According to r2SCAN, Li2Pt2Sn (space group P3m1) has a share of sunlight that a flat surface absorbs of 38 %, a plasmonic quality −ε1/ε2 at 633 nm of 0.40, a reflectance at 633 nm of 66 %, a transmittance of daylight through a film 10 nm thick of 23 %, a contrast of the reflectance between polarisations at 633 nm of 9 points and a ratio of the second-greatest to the greatest of the three principal plasma energies of 0.99.
According to r2SCAN, TaOCl2 (space group C2/m) has a static dielectric constant of 25.
At the r2SCAN level, Li3AlP2 (space group P-4m2) (temperature: 600, doping: 20) shows a ratio of the best axis's power factor to that of a mix of grains, with holes of 1.09.
At the r2SCAN+rVV10 level, NaInI4 (space group Pmn2_1) shows a static dielectric constant of 7.
According to PBEsol, for the best-conducting or the mean polarisation, Nb9C8 (space group P-31m) (wavelength: 633, thickness: 10) (remark: above a zero of ε1 at 2.76 eV that is too damped to count) has an energy of the lowest plasmon for the best-conducting or the mean polarisation of 22.67 eV.
According to PBE, Sr2Mg3Ag (space group R-3m) has a net magnetic moment of 0.0 μB per atom.
At the r2SCAN level, Ac2Ge2O7 (space group Cmc2_1) shows a bulk modulus of 128 GPa.
According to r2SCAN, LiMgIn2 (space group P4/mmm) has a formation energy of -0.2 eV per atom.
According to HSE06, Nd2TiO3S2 (space group Immm) (remark: 4f levels left out) has a calculated band gap of 1.6 eV.
According to r2SCAN, SnIBr (space group P2_1/c) has an electronic permittivity of 5.83.
At the HSE06 level, rock salt TlCl shows a calculated least direct gap of 3.02 eV. When TlCl (Pm-3m) is measured, the smallest direct gap is 3.42 eV.
According to r2SCAN, Nb2O5 (space group Imm2) (treated as non-magnetic) has a volume of 15 Å³ per atom. As measured, Nb2O5 (C2/c) has a volume of 11.91 Å³/atom (diffraction).
At the HSE06 level, P5S (space group Imm2) shows a calculated band gap of 2.2 eV.
At the r2SCAN level, Rb3TlF6 (space group P2_1/c) shows a static dielectric constant of 7.
According to the Bethe-Salpeter equation (on r2SCAN's bands), Li2GaAlO4 (space group Pc) has a binding energy of the lowest singlet exciton by the Bethe-Salpeter equation of 0.679 eV, a height of the first bright exciton above the lowest singlet of 0.000 meV, a separation of the lowest singlet from the first that isn't dark of 0.000 meV, a total oscillator strength of the first bright exciton of 1.95 per nm³, a best-polarised oscillator strength of the first bright exciton of 5.8 per nm³ and a height of the lowest singlet exciton above the lowest triplet of 177.1 meV.
According to r2SCAN, RbLiHg2Sb2 (space group P-3m1) has a net magnetic moment of 0.0 μB per atom.